DFT results

When NbAu2 [#71] is calculated with r²SCAN, the volume is 17.2 Å³ per atom. Experimentally, NbAu2 (P6/mmm) has a volume of 16.89 Å³/atom (diffraction).